Benchmark for C12H10Cl2N6O8 (P-1)

Volume: calculated: r²SCAN+rVV10 10.34 Å³/atom | expt.: 11.01 Å³/atom (293 K, diffraction)